formula  symmetry  method  remark  result  experiment
Ba₃O₇Sr₄  R-3m  HSE06  -  calculated smallest valence-to-conduction band separation at the same k-point 4.03 eV  -
2H-molybdenum diselenide  -  HSE06  -  calculated smallest valence-to-conduction band separation at the same k-point 1.82 eV; calculated band gap with SOC 1.37 eV  smallest direct gap = 1.6 eV (2H), band gap = 1.1 eV (2H, indirect, bulk)
tetradymite (Bi₂STe₂)  -  HSE06  -  calculated smallest valence-to-conduction band separation at the same k-point 0.60 eV  band gap = 0.22 eV (polycrystal, from the Seebeck coefficient against temperature)
MgB12C2  Pm  HSE06  -  calculated smallest valence-to-conduction band separation at the same k-point 2.40 eV  -
monazite-type strontium selenate  -  HSE06  -  calculated smallest valence-to-conduction band separation at the same k-point 5.94 eV; calculated band gap with SOC 5.92 eV  -
SmAgO2  R-3m  HSE06  4f levels left out  calculated smallest valence-to-conduction band separation at the same k-point 4.26 eV; calculated band gap with SOC 3.83 eV  -
ThGeO4  I41/a  HSE06  -  calculated smallest valence-to-conduction band separation at the same k-point 6.02 eV; calculated band gap with SOC 5.98 eV  -
α-cesium fluorosulfite  Pnma  HSE06  -  calculated smallest valence-to-conduction band separation at the same k-point 6.16 eV; calculated band gap with SOC 6.14 eV  -
Ac3AlSe6  Cmc21  HSE06  -  calculated smallest valence-to-conduction band separation at the same k-point 2.83 eV  -
Ge2SeS  Pmc21  HSE06  -  calculated smallest valence-to-conduction band separation at the same k-point 1.62 eV; calculated band gap with SOC 1.59 eV  Ge2SeS (alloy, Pnma): smallest direct gap = 1.38 eV (polarised absorption and photoreflectance), band gap = 1.28 eV (optical absorption)
BaCu₂SnS₄ (copper barium tin sulfide)  P3₁21  HSE06  -  calculated smallest valence-to-conduction band separation at the same k-point 1.63 eV  band gap = 1.96 eV (powder, 295 K, diffuse reflectance)
Cs₂MnTe₂  Ibam  HSE06  -  calculated smallest valence-to-conduction band separation at the same k-point 3.35 eV  -